Calculated properties

| compound | symmetry | system | method | formation enthalpy [eV/atom] | experiment |
|---|---|---|---|---|---|
| K₃SmAs₂S₈ | C2/c | - | revTPSS | -0.98 | - |
| chalcopyrite MnGeAs₂ | - | - | PBE0 | -0.24 | - |
| B11 ZrAg | P4/nmm | - | DFT-PBE | -0.14 | - |
| CaGa₂O₄ | Pna2₁ | - | DFT-PBE | -2.21 | - |
| Mg2GeSe4 | Pnma | - | SCAN | -0.96 | - |
| K2S | Fm-3m | - | BLYP | -1.20 | formation enthalpy -380.6 kJ/mol (powder, 298.15 K, National Bureau of Standards selected value from evaluated thermochemical measurements) |
| YbIn3 | Pm-3m | - | vdW-DF-cx | -0.42 | - |
| fluorite-type HgF₂ | - | - | r2SCAN+rVV10 | -1.65 | formation enthalpy -400 kJ/mol (298 K) |
| 1T-TiSe₂ | P3̄m1 | - | BEEF-vdW | -1.09 | - |
| TmNi₂B₂C | I4/mmm | - | vdW-DF-cx | -0.57 | - |
| YVO₄ | I4₁/amd | - | r2SCAN+rVV10 | -3.33 | - |
| Ag₂MoI₄O₁₄ | C2/c | - | r2SCANh | -0.59 | - |
| BaCuSeF | P4/nmm | - | vdW-DF3-opt2 | -2.13 | - |
| titanite-type CaSi2O5 | C2/c | - | DFT-r2SCAN | -3.12 | CaSi2O5 (P-1): formation enthalpy -2483 kJ/mol (by high-temperature oxide melt calorimetry) |
| AlB2-type YB₂ | P6/mmm | - | vdW-DF2 | -0.49 | - |
| hexagonal CrSi₂ | - | - | revPBE | -0.33 | formation enthalpy -19.14 kcal/mol (298 K) |
| L21-Ni₂TiAl | - | - | DFT (LDA) | -0.66 | - |
| cubic perovskite RbCoF₃ | - | - | r2SCAN+D3 | -2.62 | - |
| K₂Sn₂S₅ | C2/c | - | MS2 | -0.86 | - |
| FeSi-type OsSi | - | - | revPBE | -0.34 | formation enthalpy -65.2 kJ/mol, or -0.338 eV/atom (298 K) |
| rocksalt EuSe | - | - | DFT-PBEsol | -2.08 | formation enthalpy -450.4 kJ/mol (298.15 K, derived from mean atomisation enthalpy, Knudsen effusion mass spectrometry) |
| SrAuSi3 | I4mm | - | vdW-DF3-opt2 | -0.40 | - |
| Cd4As2I3 | Pa-3 | - | DFT-PBE | -0.37 | - |
| Hf₃Si₂ | P4/mbm | on the r2SCAN structure | RPA | -0.73 | - |